According to EAM (force field), Co5 Mo1 Ta6 [Immm, orthorhombic] (remark: not the ground state) has a volume of 14.8 A^3/atom.
At the HSE06 hybrid DFT level, As3 Na2 Pb4 Rb2 Sb1 [Cm, monoclinic] ((001) plane strained biaxially by +1%) shows a volume of 33.9 A^3/atom.
At the PET-OMat-S (machine-learned potential) level, Al1 Be1 Ir1 Zr1 [P4̄2m, tetragonal] shows a volume of 15.3 A^3/atom.
At the DFT (PBEsol) level, Ga4 In1 N2 P2 Sb1 [Cm, monoclinic] (under an applied pressure of 2.5 GPa) shows a volume of 17.9 A^3/atom.
At the r2SCAN meta-GGA level, Ca6 N1 Zn2 [Fm3̄m, cubic] shows a volume of 27.4 A^3/atom.
At the r²SCAN+D3(BJ) level, S1 Se7 Sn3 Ta1 [P3m1, trigonal] ((0001) plane strained biaxially by +1%) shows a volume of 25.1 A^3/atom.
At the DFT (PBEsol) level, Ga2 In1 [I4/mmm, tetragonal] (remark: doubtful: the k-mesh, or the interpolation on it, may be too coarse) shows a volume of 20.5 A^3/atom.
At the optPBE-vdW level, S1 Se3 Ti5 [Cm, monoclinic] shows a volume of 18.0 A^3/atom.
According to rev-vdW-DF2, S1 Se1 W1 [P6̄m2, hexagonal] ((0001) plane strained biaxially by -0.5%) has a volume of 19.1 A^3/atom.
At the HSE06 hybrid DFT level, Al3 N4 Sc1 [Amm2, orthorhombic] (ordered C2 structure) shows a volume of 11.4 A^3/atom.
According to DFT (PBEsol), Hf4 Mo3 [R3̄m, rhombohedral] has a volume of 18.2 A^3/atom.
At the DFT (PBEsol) level, Hf2 N4 Sc3 [R3̄m, rhombohedral] shows a volume of 12.7 A^3/atom.
At the rev-vdW-DF2 level, Ge4 S5 Te3 [P3m1, trigonal] shows a volume of 22.6 A^3/atom.
At the vdW-DF3-opt1 level, Pd5 Ti3 [P4/mmm, tetragonal] shows a volume of 15.2 A^3/atom.
At the PET-OMat-S (machine-learned potential) level, Ca1 Mo1 O4 [P4/nbm, tetragonal] shows a volume of 13.4 A^3/atom. In experiments on Ca1 Mo1 O4 (I41/a), the volume is 12.99 Å³/atom (298 K, diffraction).
At the Tersoff (force field) level, 2H-Ge shows a volume of 22.6 A^3/atom. Measurements on Ge (Fd-3m) find a volume of 22.63 Å³/atom (298 K, diffraction).
According to DFT (PBEsol), Fe3 Ga2 Re3 [Pmmm, orthorhombic] has a volume of 13.1 A^3/atom.
According to HISS, MoWCr10 [P-1] has a volume of 11.9 A^3/atom.
According to DFT (PBEsol), Cu6 Sn1 [R3̄m, rhombohedral] has a volume of 12.8 A^3/atom.
According to OFR2, F3 Fe1 [Pm3̄m, cubic] (spin-parallel state) has a volume of 14.3 A^3/atom. Experiment gives F3 Fe1 (R-3c) a volume of 12.98 Å³/atom (diffraction).
At the WC level, Cr1 Li1 S2 [P3̄m1, trigonal] (remark: not the ground state) shows a volume of 15.4 A^3/atom. As measured, Cr1 Li1 S2 (P-3m1) has a volume of 15.57 Å³/atom (diffraction).
At the PET-OMat-S (machine-learned potential) level, Ag3LaGa2O6 [C2/m] (+1% uniaxial strain along [100]) shows a volume of 14.6 A^3/atom.
According to BLYP, Cs1 N4 Rb1 V2 [F4̄3m, cubic] has a volume of 18.8 A^3/atom.
At the PET-OMAD-S (machine-learned potential) level, Ag6 As1 P1 Se8 [Pm, monoclinic] shows a volume of 23.8 A^3/atom.
According to r²SCAN+rVV10, Ga2 S3 Sb2 Te3 [R3m, rhombohedral] has a volume of 25.5 A^3/atom.
According to PET-OMAD-S (machine-learned potential), C6 Mo3 Ti2 W1 [P3̄m1, trigonal] has a volume of 10.1 A^3/atom.
At the HSE06+D3 level, C2 I4 O2 Pt2 [C2/c, monoclinic] (under an applied pressure of 2 GPa) shows a volume of 25.8 A^3/atom.
At the DFT (PBEsol) level, Hf1 N4 Ti2 V1 [R3m, rhombohedral] ((0001) plane strained biaxially by -3%) shows a volume of 9.3 A^3/atom.
At the DFT (PBEsol) level, S3 Se1 Sn1 V1 [Ima2, orthorhombic] ((001) plane strained biaxially by +1%) shows a volume of 22.1 A^3/atom.
According to PET-OMat-S+D3(BJ) (machine-learned potential), Hf1 S6 Sn1 Ti1 [R3̄, rhombohedral] has a volume of 20.9 A^3/atom.
According to PET-OMat-S+D3(BJ) (machine-learned potential), C₁₀H₁₂Br₂CuN₄O₂ [P1̄, triclinic] has a volume of 10.5 A^3/atom. Experiment gives C10H12Br2CuN4O2 (P-1) a volume of 10.84 Å³/atom (123 K, diffraction).
According to r2SCAN meta-GGA, Ca2 Co1 O6 P1 [Fm3̄m, cubic] has a volume of 9.9 A^3/atom.